First-principles data

Crystal	Space group	System	Theory	Remark	Result	expt.
Fe3PdNi12	P4/mmm	-	DFT-PBEsol	-	lattice constant a 3.515 Å; lattice constant c 14.02 Å; density 9.379 g/cm³; mean distance to the nearest neighbour 2.452 Å; shortest distance from Ni to its first shell of neighbours 2.432 Å; longest distance from Ni to its first shell of neighbours 2.557 Å	-
Sc2IrAgAl4	Amm2	-	DFT-r2SCAN	-	lattice constant a 6.804 Å; lattice constant b 4.196 Å; lattice constant c 9.822 Å; density 5.896 g/cm³; mean distance to the nearest neighbour 2.602 Å; shortest distance from Sc to its first shell of neighbours 2.752 Å	-
VNbCN	C2/m	external pressure of 6 GPa	DFT-r2SCAN	-	lattice constant a 10.10 Å; lattice constant b 3.030 Å; lattice constant c 5.249 Å; density 7.140 g/cm³; mean distance to the nearest neighbour 2.061 Å; shortest distance from Nb to its first shell of neighbours 2.089 Å	-
BaZnSb2	P4/nmm	+2.4% equibiaxial strain in (001)	DFT-r2SCAN	-	lattice constant a 4.577 Å; lattice constant c 11.92 Å; density 5.933 g/cm³; mean distance to the nearest neighbour 3.095 Å; shortest distance from Ba to its first shell of neighbours 3.595 Å; longest distance from Ba to its first shell of neighbours 3.879 Å	unstrained BaZnSb2 (SrZnBi2 type, I4/mmm): density 6.12 g/cm³ (single crystal, X-ray density, X-ray diffraction)
SnPtSe4	C2/m	-	r²SCAN+rVV10	doubtful: two programs disagree under rev-vdW-DF2	lattice constant a 11.83 Å	-
Ba8Sn3GeP8	P1	-	DFT-PBEsol	-	lattice constant a 7.597 Å; lattice constant b 8.651 Å; lattice constant c 9.540 Å; density 4.871 g/cm³; mean distance to the nearest neighbour 2.732 Å	-
C4H6O2	P21/c	at 6 GPa	HSE06+D3	-	lattice constant a 7.460 Å; lattice constant b 9.546 Å; lattice constant c 9.230 Å; density 1.749 g/cm³; mean distance to the nearest neighbour 1.125 Å; shortest distance from C to its first shell of neighbours 1.079 Å	C4H6O2 (P21/c): a = 3.806, b = 10.484, c = 11.629 Å (single crystal, 123 K, single-crystal X-ray diffraction, on the paper's own axes)
VSCl	C2/m	uniaxial strain ∥ [010]: -0.8%	r²SCAN+D3(BJ)	-	lattice constant a 11.89 Å; lattice constant b 3.216 Å; lattice constant c 5.720 Å; density 3.621 g/cm³; mean distance to the nearest neighbour 2.333 Å; shortest distance from S to its first shell of neighbours 2.272 Å	-
Ta2MoS4Se2	P-6m2	-	r²SCAN+rVV10	-	lattice constant a 3.321 Å; lattice constant c 19.32 Å; density 6.696 g/cm³; mean distance to the nearest neighbour 2.490 Å; shortest distance from S to its first shell of neighbours 2.467 Å; longest distance from S to its first shell of neighbours 2.471 Å	-
HfTi4N5	Immm	-	DFT-r2SCAN	-	lattice constant a 3.045 Å; lattice constant b 4.308 Å; lattice constant c 15.22 Å; density 7.316 g/cm³; mean distance to the nearest neighbour 2.128 Å; shortest distance from Ti to its first shell of neighbours 2.110 Å	-
WO3	P-421m	uniaxial strain ∥ [001]: -0.8%	DFT-r2SCAN	-	lattice constant a 7.614 Å; lattice constant c 3.860 Å; density 6.881 g/cm³; mean distance to the nearest neighbour 1.799 Å; shortest distance from W to its first shell of neighbours 1.785 Å; longest distance from W to its first shell of neighbours 2.088 Å	unstrained WO3 (P21/c): density 7.16 g/cm³ (crystalline, approximate)
Hf2ZrTiO8	P-42m	+0.5% biaxial strain in the (001) plane	DFT-PBEsol	-	lattice constant a 5.051 Å; lattice constant c 5.018 Å; density 8.095 g/cm³; mean distance to the nearest neighbour 1.994 Å; shortest distance from Zr to its first shell of neighbours 2.091 Å; longest distance from Zr to its first shell of neighbours 2.327 Å	-
SbS2	C2/m	-	HSE06+D3	-	lattice constant a 13.67 Å; lattice constant b 3.921 Å; lattice constant c 5.477 Å; density 4.442 g/cm³; mean distance to the nearest neighbour 2.304 Å; β of the conventional cell 108.8 °	-
Al3Ga3N3P2As	P1	-	DFT-r2SCAN	-	lattice constant a 6.124 Å; lattice constant b 7.033 Å; lattice constant c 8.542 Å; density 4.235 g/cm³; mean distance to the nearest neighbour 2.043 Å	-
NiCuAl	Imma	external pressure of 6 GPa	DFT-r2SCAN	-	lattice constant a 4.545 Å; lattice constant b 4.773 Å; lattice constant c 6.561 Å; density 6.963 g/cm³; mean distance to the nearest neighbour 2.433 Å; shortest distance from Ni to its first shell of neighbours 2.325 Å	-
SiBi4Te7	P-3m1	-	r²SCAN+rVV10	-	lattice constant a 4.340 Å; lattice constant c 24.45 Å; density 7.315 g/cm³; mean distance to the nearest neighbour 3.047 Å; shortest distance from Si to its first shell of neighbours 2.955 Å; longest distance from Si to its first shell of neighbours 2.955 Å	-
MnRhTe	F-43m	-	DFT-PBEsol	-	lattice constant a 6.060 Å; density 8.520 g/cm³; mean distance to the nearest neighbour 2.624 Å	-
Ba4Hf3O10	I4/mmm	-	DFT-HSE06	-	lattice constant a 4.156 Å; lattice constant c 30.04 Å; density 7.967 g/cm³; mean distance to the nearest neighbour 2.243 Å; shortest distance from O to its first shell of neighbours 2.063 Å; longest distance from O to its first shell of neighbours 2.105 Å	-
Sn5STe4	R-3m	external pressure of 6 GPa	DFT-r2SCAN	-	lattice constant a 4.288 Å; lattice constant c 51.96 Å; density 6.840 g/cm³; mean distance to the nearest neighbour 3.002 Å; shortest distance from S to its first shell of neighbours 2.852 Å; longest distance from S to its first shell of neighbours 2.852 Å	-
WMoO6	R3m	-1% equibiaxial strain in (0001)	DFT-HSE06	-	lattice constant a 5.335 Å; lattice constant c 13.47 Å; density 5.637 g/cm³; mean distance to the nearest neighbour 1.762 Å; shortest distance from Mo to its first shell of neighbours 1.752 Å; longest distance from Mo to its first shell of neighbours 1.752 Å	-
Cr3NbHf2N6	P3m1	external pressure of 5 GPa	DFT-PBEsol	-	lattice constant a 3.059 Å; lattice constant c 14.27 Å; density 9.908 g/cm³; mean distance to the nearest neighbour 2.103 Å; shortest distance from Nb to its first shell of neighbours 2.187 Å; longest distance from Nb to its first shell of neighbours 2.195 Å	-
SrAsH	R3m	-	DFT-HSE06	-	lattice constant a 4.770 Å; lattice constant c 10.21 Å; density 4.048 g/cm³; mean distance to the nearest neighbour 1.949 Å; shortest distance from As to its first shell of neighbours 1.544 Å; longest distance from As to its first shell of neighbours 1.544 Å	-
orthorhombic KCNS	-	-	DFT-PBEsol	-	lattice constant a 6.661 Å; lattice constant b 6.570 Å; lattice constant c 7.495 Å; density 1.968 g/cm³; mean distance to the nearest neighbour 1.734 Å	a = 6.66, b = 6.635, c = 7.58 Å (diffraction, on the paper's own axes), density 1.9 g/cm³ (293 K)
ScPt2Ge	Cmcm	-	DFT-r2SCAN	-	lattice constant a 3.639 Å; lattice constant b 10.30 Å; lattice constant c 7.105 Å; density 12.67 g/cm³; mean distance to the nearest neighbour 2.599 Å	-